First-principles data

When EuGaPb (P6₃/mmc) is calculated with DFT-PBEsol, the magnetic moment is 2.3 μB per atom. We ran DFT-HSE06 on Ir₃PtNi₂ (P3m1) and found that its magnetic moment is 0.5 μB per atom. When BaCoBi2 (Cmcm) is calculated with optPBE-vdW, the magnetic moment is 0.1 μB per atom. We ran PBEsol+SOC on ScPt₂Ni (I4/mmm) and found that its magnetic moment is 0.1 μB per atom. We ran DFT-PBEsol on Fe₃Ni₅ (R3̄m) (+1.6% (0001) biaxial strain, out-of-plane dimension fixed) and found that its magnetic moment is 1.4 μB per atom. When MnAuZn₆ (P4/mmm) (spin-polarized, FM) is calculated with DFT-r2SCAN, the magnetic moment is 0.4 μB per atom. When Ru₃Si (Fm3̄m) is calculated with DFT-r2SCAN, the magnetic moment is 0.8 μB per atom. When WV₂S₂Se₄ (P3m1) (sheared by +1.5% between the [112̄0] and [11̄00] axes) is calculated with HSE06+D3(BJ), the magnetic moment is 0.2 μB per atom. We ran DFT-r2SCAN on CoPt3 (Pm-3m) (-0.5% uniaxial strain along [001]) and found that its magnetic moment is 0.8 μB per atom. Experimentally, unstrained Co0.25Pt0.75 (Pm-3m) has a saturation moment per atom of 0.7 μB. When Ni₂MnSb (Fm3̄m) (fixed Ni₂MnGa cell) is calculated with DFT-PBEsol, the magnetic moment is 0.9 μB per atom. Measurements on unstrained Ni2MnSb (Fm-3m) find a saturation moment per atom of 0.8175 μB (low-temperature magnetization). We ran HISS on NpAlGa (P6/mmm) (P6/mmm-ordered, unlike-pair fraction 40%) and found that its magnetic moment is 1.4 μB per atom. We ran mTASK on TiLiAu (I4mm) (remark: not the ground state) and found that its magnetic moment is 0.4 μB per atom. We ran PBEsol+SOC on Fe₇Co₂Al₃ (Immm) (Immm-ordered, unlike-pair fraction 67%) and found that its magnetic moment is 1.4 μB per atom. We ran WC on MnAu₅Ag₂ (I4/mmm) and found that its magnetic moment is 0.5 μB per atom. We ran DFT-HSE06 on FePt₅Zn₄ (P4/mmm) and found that its magnetic moment is 0.4 μB per atom. When KGdTe2 (R-3m) (+1% uniaxial strain along [1-100]) is calculated with DFT-HSE06, the magnetic moment is 1.8 μB per atom.